Computed values

[PET-OMat-S (machine-learned potential)] Ni2PI (P-6m2): Hill shear modulus = 15.69 GPa, VRH-averaged elastic modulus E = 44.45 GPa, c11 = 132.3 GPa, c12 = 69.89 GPa, c13 = 66.90 GPa, c33 = 126.0 GPa
[PBE+D3(BJ)] SnSSe (C2/m): Hill shear modulus = 21.03 GPa, VRH-averaged elastic modulus E = 52.43 GPa
[DFT-PBEsol] AlZr₆Sb (C2/m), under biaxial strain of -2% in the (001) plane: a-axis lattice constant = 10.00 Å, lattice constant b = 4.145 Å, unit cell dimension c = 8.856 Å, density = 6.940 g/cm³, average nearest-neighbor distance = 2.994 Å, shortest Sb nearest-neighbour distance = 3.066 Å
[DFT-PBEsol] Ga₂InScO₆ (Cm): computed band gap E_g = 1.75 eV
[DFT (LDA)] γ''-Ni₃Nb (I4/mmm): density of states within about 0.2 eV of the Fermi energy = 0.404 states/eV per atom, average Fermi velocity = 4.146 10⁵ m/s
[rSCAN] NbRu (P4/mmm), at 12 GPa: V/N = 15.1 Å3/atom; vs lab value: NbRu (P4/mmm) at ambient pressure: volume = 15.21 Å³/atom (diffraction)
[LAK] TaSiCSn (Pmm2), P = 10 GPa: density of states within about 0.2 eV of the Fermi energy = 0.430 states/eV per atom
[DFT-PBEsol] RuLaKO₄ (I4mm), (001) biaxial strain, ε_∥ = +4.5%, ε_⊥ = 0: average nearest-neighbor distance = 2.131 Å, shortest K nearest-neighbour distance = 2.496 Å, maximum distance from K to its first-shell neighbors = 2.866 Å
[r2SCAN+rVV10] AlNbB₄ (Pmmm), under biaxial strain of -1.2% in the (100) plane: computed band gap E_g = 0.00 eV
[DFT (r2SCAN)] Hg₂SSe (P4̄m2): density = 7.624 g/cm³, average nearest-neighbor distance = 2.606 Å, a-axis lattice constant = 4.287 Å, unit cell dimension c = 6.069 Å, mean distance between the mercury site and the 4 closest atoms = 2.627 Å
[PET-OMat-S (machine-learned potential)] Ni₂Pt₃Mn₅ (P4/mmm): Hill shear modulus = 61.17 GPa, VRH-averaged elastic modulus E = 161.2 GPa, c11 = 216.7 GPa, c12 = 80.85 GPa, c13 = 136.5 GPa, c33 = 193.0 GPa
[DFT-PBEsol] NbTaO₄ (Cmmm), P = 10 GPa: density of states within about 0.2 eV of the Fermi energy = 0.445 states/eV per atom
[hybrid DFT (HSE06)] AlGaBN₃ (Amm2): computed direct band gap = 3.327 eV
[SCAN] PtHfS₂Se₂, atomically thin sheet, +0.8% in-plane biaxial strain (remark: doubtful): conduction band minimum below the vacuum level = 5.09 eV
[DFT-PBE] GeSi₅N₈ (Pm), uniaxially strained by -1% along [010]: a-axis lattice constant = 7.732 Å, lattice constant b = 2.925 Å, unit cell dimension c = 7.756 Å, density = 3.546 g/cm³, average nearest-neighbor distance = 1.747 Å, shortest Ge nearest-neighbour distance = 1.805 Å
[AM05] Mo₃Ta (P4/mmm): density of states within about 0.4 eV of the Fermi energy = 0.519 states/eV per atom
[MACE-MPA-0+D3(BJ) (machine-learned potential)] Al₃ScO₆ (R3̄): bulk elastic modulus = 178 GPa
[revTPSS] MoWO₆ (P4/mmm) (remark: doubtful: the gap is so narrow that the bands may be inverted): electron effective mass = 0.21 m0
[DFT-PBEsol] InTl₂Cl₃ (Cmmm): computed direct band gap = 1.321 eV
[DFT-PBE] MoW₃O₁₂ (P4): computed band gap E_g = 0.64 eV
[PET-OMAD-S (machine-learned potential)] ZrSi₅N₈ (F4̄3m): bulk elastic modulus = 282 GPa
[PBEsol+D3] orthorhombic SiSe₂ (Ibam), (001) biaxial strain, ε_∥ = +1.5%, ε_⊥ = 0 (remark: doubtful: it relaxed to a cell whose proportions differ from the given one's by over 8%): electron effective mass = 0.51 m0
[DFT-PBE] Ti₄Zr₅HfSi₆ (Amm2), (001) biaxial strain, ε_∥ = +3%, ε_⊥ = 0: average nearest-neighbor distance = 2.735 Å, shortest Si nearest-neighbour distance = 2.725 Å, maximum distance from Si to its first-shell neighbors = 3.213 Å
[PET-OMAD-S (machine-learned potential)] Hg5Se4Te (Imm2): bulk elastic modulus = 46 GPa
[DFT-PBE] InBN2 (R3m): lowest zone-center optical phonon frequency (negative if imaginary) = 143.2 cm^-1
[DFT-PBE] PdHfSi₂ (Pmc2₁) (remark: doubtful: it includes the strain energy of another functional's geometry): ΔE_f = -0.46 eV/atom
[MACE-MPA-0+D3(BJ) (machine-learned potential)] GaB₅N₄P₂ (Amm2) (remark: doubtful: it relaxed to a cell whose proportions differ from the given one's by over 8%): ΔE_f = -0.31 eV/atom
[DFT-PBEsol] RuSi₂ (Fm3̄m): V/N = 15.0 Å3/atom
[DFT-PBE] Bi₃Au (Fm3̄m): V/N = 28.6 Å3/atom
[DFT (LDA)] ScBN₂ (P6̄m2): lowest zone-center optical phonon frequency (negative if imaginary) = -459.1 cm^-1
[PET-OMAD-S (machine-learned potential)] AlW₃ (Pm3̄n): bulk elastic modulus = 247 GPa
[DFT-PBEsol] NbTiCa₂O₆ (P4/mmm): V/N = 12.0 Å3/atom